formula & symmetry & measured & functional & cell volume per atom [Å³/atom] \\
\hline
MgTe & F-43m & MgTe (P63mc): volume 33.00 Å³/atom (diffraction) & PET-OMat-S (machine-learned potential) & 34.5 \\
B2 RhAl & Pm-3m & - & DFT-PBE & 13.5 \\
NbAl & I41/amd & - & DFT-PBE & 16.9 \\
PtNiCo$_3$ & P3m1 & - & EAM (force field) & 12.7 \\